wurtzite AlSb (P6_3mc, #186) by PBEsol+D4 -> calculated smallest direct gap 1.014 eV [expt.: AlSb (F-43m): smallest direct gap 2.22 eV (single crystal, 300 K, p-type, electroreflectance)]
Cd4Se3Te (P3m1), +1.2% biaxial strain in the (0001) plane by HSE06 hybrid DFT -> calculated smallest direct gap 0.960 eV
ordered Ge0.875Si0.125 (P3m1, #156), +3% biaxial strain parallel to (0001), zero out-of-plane strain by GFN1-xTB (tight binding) (remark: doubtful: the gap is so narrow that the bands may be crossed or inverted) -> calculated smallest direct gap 0.048 eV
ordered CsPbBr1.5I1.5 (Pmmm, #47) by HSE06 hybrid DFT -> calculated smallest direct gap 2.080 eV [expt.: CsPbBr1.5I1.5 (alloy, Pnma): band gap 2.17 eV (film, 295 K, optical absorption)]
ZrO2 (P42/nmc), +3% biaxial strain in the (001) plane, other dimensions held by HSE06 hybrid DFT -> calculated smallest direct gap 5.298 eV [expt.: ZrO2 (tetragonal, P42/nmc): smallest direct gap 5.87 eV (film, nanostructure, 5 nm layers in Al2O3 nanolaminate, Al2O3 absorption subtracted, optical transmission and reflection)]
SnCs2Br6 (Fm-3m, #225), fixed Cs2SnCl6 cell by HSEsol -> calculated smallest direct gap 2.091 eV
zincite (ZnO), uniaxial strain ε = +1% along [0001] by DFT (PBE) -> calculated smallest direct gap 0.694 eV [expt.: unstrained ZnO (wurtzite, P63mc): band gap 3.37 eV]
ordered W0.5Mo0.5S1.75Se0.25 (Pm, #6), uniaxially strained by -3% along [010], zero transverse strain by WC -> calculated smallest direct gap 1.248 eV
YCs2AsSe (P-6m2, #187), -1% equibiaxial strain in (0001) by PBE0 (remark: doubtful: the step to a band edge, which was taken from another method's bands, may not hold here) -> calculated smallest direct gap 1.216 eV
LuYO3 (P3m1, #156) by GW (G0W0 from PBE) (remark: doubtful: the result may have an error that comes from the set-up or the analysis) -> calculated smallest direct gap 4.446 eV
ordered WS0.75Se1.25 (P3m1, #156), +2% biaxial strain parallel to (0001), zero out-of-plane strain by r2SCAN+D3(BJ) -> calculated smallest direct gap 0.833 eV
MgAgAs-type SnAuLu by r2SCAN meta-GGA (remark: doubtful: the gap is so narrow that the bands may be crossed or inverted) -> calculated smallest direct gap 1.051 eV
ordered Zr0.5Ti0.5S2 (P-3m1, #164), +1% equibiaxial strain in (0001) by HSE06 hybrid DFT (remark: doubtful: the step to a band edge, which was taken from another method's bands, may not hold here) -> calculated smallest direct gap 1.020 eV
VTa3O10 (Pm, #6) by HSE06 hybrid DFT -> calculated smallest direct gap 2.678 eV
PbOs (P2_13, #198) by DFT (PBEsol) (remark: doubtful: the gap is so narrow that the bands may be crossed or inverted) -> calculated smallest direct gap 0.113 eV
ordered Hf0.5Ti0.5O2 (P2_1/m, #11), +2.4% equibiaxial strain in (010) by HSE06 hybrid DFT -> calculated smallest direct gap 4.998 eV
LaOCl (P4/nmm) by HSE06@PBE -> calculated smallest direct gap 6.046 eV
B20 RuGe, -1% equibiaxial strain in (111) by HSE06 hybrid DFT (remark: doubtful: the step to a band edge, which was taken from another method's bands, may not hold here) -> calculated smallest direct gap 0.647 eV [expt.: unstrained RuGe (B20 cubic, P213): band gap 0.15 eV (ceramic, electrical resistivity)]
Sr3AlAs3 (Cmce), -4.5% uniaxial strain along [100], other dimensions held by HSE06@PBE -> calculated smallest direct gap 1.627 eV
Ga4InAlAs6 (Cm, #8) by PBE0@PBE -> calculated smallest direct gap 1.910 eV
MoTe2, freestanding sheet by HSE06 hybrid DFT -> calculated smallest direct gap 1.571 eV
AlGa2P3 (I-4m2, #119), +1% equibiaxial strain in (110) by DFT (PBEsol) -> calculated smallest direct gap 1.668 eV
ordered LiAl0.25Ga0.75O2 (P1, #1), +1.2% equibiaxial strain in (001) by HSE06@PBE -> calculated smallest direct gap 5.413 eV
Zn3BeS4 (P3m1, #156) by GW (G0W0 from PBEsol) -> calculated smallest direct gap 3.812 eV